Computed values

[GGA-PBEsol] PdAu, (001) film, about 12 Å thick ({111} on the underlying cubic axes): lattice parameter a = 2.817 Å, unit-cell parameter b = 4.860 Å, ⟨dNN⟩ = 2.788 Å, height difference Δz between the highest and lowest atoms = 9.235 Å
[GGA-PBE] orthorhombic Hf (space group Cmcm): lattice parameter a = 3.198 Å, unit-cell parameter b = 5.547 Å, cell length c = 5.059 Å, theoretical density = 13.21 g cm⁻³, ⟨dNN⟩ = 3.131 Å, mean bond length at the Hf site for 12-fold coordination = 3.166 Å; vs observed: Hf (P63/mmc): density 13.29 g/cm³
[rev-vdW-DF2] rhombohedral GeSb2Se2Te2 (space group R3m): lattice parameter a = 4.155 Å, cell length c = 40.01 Å, theoretical density = 6.072 g cm⁻³, ⟨dNN⟩ = 2.903 Å, average interlayer distance d = 13.34 Å
[GGA-PBEsol] chalcopyrite CuGaSe2 (space group I-42d), substitutional indium on the gallium site (InGa), 1 in every 8 substituted: lattice parameter a = 5.615 Å, cell length c = 11.17 Å, mean dopant-site bond length (CN = 4) = 2.586 Å, per-atom volume change ΔV/V0 = 1.358 %
[GGA-PBE] monoclinic Sn3SiGe2C6 (space group Cm): lattice parameter a = 5.898 Å, unit-cell parameter b = 10.22 Å, cell length c = 5.914 Å
[r²SCAN] marcasite-type RuSb2 (space group Pnnm): lattice parameter a = 5.977 Å, unit-cell parameter b = 6.713 Å, cell length c = 3.214 Å; vs observed: a = 5.951, b = 6.674, c = 3.179 Å (diffraction, on the paper's own axes)
[r²SCAN] orthorhombic HfVO4 (space group Pmn21), substitutional bismuth on the vanadium site (Bi_V), 1 in every 4 substituted: lattice parameter a = 3.192 Å, unit-cell parameter b = 9.551 Å, cell length c = 4.717 Å, mean dopant-site bond length (CN = 6) = 2.292 Å, per-atom volume change ΔV/V0 = 7.416 %
[GGA-PBEsol] C2As2Te, two-dimensional (2D) nanosheet: lattice parameter a = 3.141 Å, unit-cell parameter b = 5.424 Å, ⟨dNN⟩ = 2.073 Å, height difference Δz between the highest and lowest atoms = 6.398 Å, mean bond length at the As site for 3-fold coordination = 2.012 Å
[GGA-PBEsol] tetragonal Sc2GaN3 (space group I4/mmm), substitutional cadmium on the gallium site (CdGa), 1 in every 5 substituted: lattice parameter a = 3.134 Å, cell length c = 13.37 Å, mean dopant-site bond length (CN = 6) = 2.370 Å, per-atom volume change ΔV/V0 = 2.145 %
[GGA-PBE] L12 AgPt3, substitutional gold on the silver site (AuAg), 1 in every 8 substituted: lattice parameter a = 3.997 Å, mean dopant-site bond length (CN = 12) = 2.832 Å, per-atom volume change ΔV/V0 = 0.120 %
[r²SCAN] orthorhombic TaTi3Si4 (space group Pmmm), substitutional tin on the silicon site (SnSi) (site 2 of 2), 12.5% Sn doping: lattice parameter a = 3.627 Å, unit-cell parameter b = 4.483 Å, cell length c = 7.611 Å, mean dopant-site bond length (CN = 12) = 2.867 Å, per-atom volume change ΔV/V0 = 4.615 %
[GGA-PBEsol] hexagonal CaSeO4 (space group P6222): lattice parameter a = 7.180 Å, cell length c = 6.604 Å